VCsBr3 in P6_3/mmc, under biaxial strain of +3% in the (10-10) plane / DFT-PBE (remark: not the ground state) / net magnetization 0.60 μ_B/atom
ordered W0.25Mo0.75Se0.25Te1.75 in P3m1, +1.5% biaxial strain in (0001), no Poisson relaxation / r²SCAN+rVV10 / mean nearest-neighbour distance 2.702 Å / min. Te–1NN distance 2.724 Å / maximum first-shell Te–neighbour separation r_max 2.735 Å
Pt2W3Si4 in C2/m / MACE-MPA-0 (machine-learned potential) / heat of formation -0.18 eV/atom
sodalite-type tetracalcium trialuminate, -3% biaxial strain in (001), no Poisson relaxation / DFT-PBE (remark: doubtful) / strain energy E_s 19.37 meV per atom
yttrium tantalate (YTaO4) in Pmn2_1 / PET-OMAD-S (machine-learned potential) / volume 21.7 Å³/atom [measured: YTaO4 (P2/c): volume = 12.25 Å³/atom (diffraction)]
ZnCd2Cl6, 2D slab / DFT-HSE06 / calculated band-gap energy 5.82 eV
Na3ClI2 in P-3m1, under biaxial strain of -1.5% in the (0001) plane / DFT-r2SCAN / calculated band-gap energy 3.96 eV
cadmium chloride (CdCl2), 2D slab / DFT (LDA) / average electron effective mass 0.44 m₀
SnAu2 in P6_3/mmc / PET-OMAD-S (machine-learned potential) / heat of formation -0.04 eV/atom
NaCl-type tin selenide / DFT-r2SCAN / B_0 53 GPa [measured: SnSe (alpha-SnSe, GeS type, orthorhombic Pnma): bulk modulus = 31.1 GPa (synchrotron powder XRD in DAC)]
Ni2PtVSi4 in Pm / PET-OMat-S (machine-learned potential) / B_0 158 GPa
ordered GaTe0.75Se0.25 in P3m1, +2.25% biaxial strain in (0001), no Poisson relaxation / PET-OMAD-S+D3(BJ) (machine-learned potential) / strain energy E_s 8.506 meV per atom / avg. in-plane stress (+ = tension) 2.143 GPa
Lu4Se3S in Pm-3m / rev-vdW-DF2 / volume 21.3 Å³/atom
A15 SnV3, under biaxial strain of +0.5% in the (001) plane / BLYP / DOS near E_F (about ±0.2 eV) 1.502 states/eV per atom
Cr6ErGe6 in P6/mmm / DFT-PBE / lattice parameter a 5.097 Å / cell parameter along the c axis 8.306 Å [measured: a = 5.147, c = 8.262 Å (neutron diffraction)]
rock-salt indium nitride, under biaxial strain of -1.5% in the (001) plane / SevenNet-0 (machine-learned potential) / volume 12.9 Å³/atom [measured: unstrained InN (P63mc): volume = 15.39 Å³/atom (diffraction)]
AgTe3 in Im-3m / MACE-MPA-0 (machine-learned potential) / longitudinal wave speed c_L in a polycrystal 3.224 km/s / S-wave velocity of the polycrystalline material 1.661 km/s / Debye temperature Θ_D from the average sound velocity 180.3 K
GaIn2P3 in C222_1 / DFT (LDA) / average electron effective mass 0.04 m₀
BiLi6AgO6 in R-3m / DFT-PBE (remark: doubtful) / direction-averaged optical dielectric constant 5.420 / n_∞ (orientational average) 2.328
TiPbO2S in P4/mmm / GLLB-SC (remark: doubtful) / average electron effective mass 0.74 m₀
In2Ni3Cu in P-6m2, under biaxial strain of +1% in the (0001) plane / DFT-PBEsol / volume 15.6 Å³/atom
RbBSe3 in P2_1/c, +1.6% biaxial strain in (100), no Poisson relaxation / r²SCAN+D3(BJ) / calculated band-gap energy 1.90 eV
Li3NbS2Te2 in Cmm2 / DFT-PBEsol / volume 25.8 Å³/atom
cadmium fluoride (CdF2) in Pbcn / DFT-PBE / volume 15.7 Å³/atom [measured: CdF2 (Fm-3m): volume = 13.03 Å³/atom (diffraction)]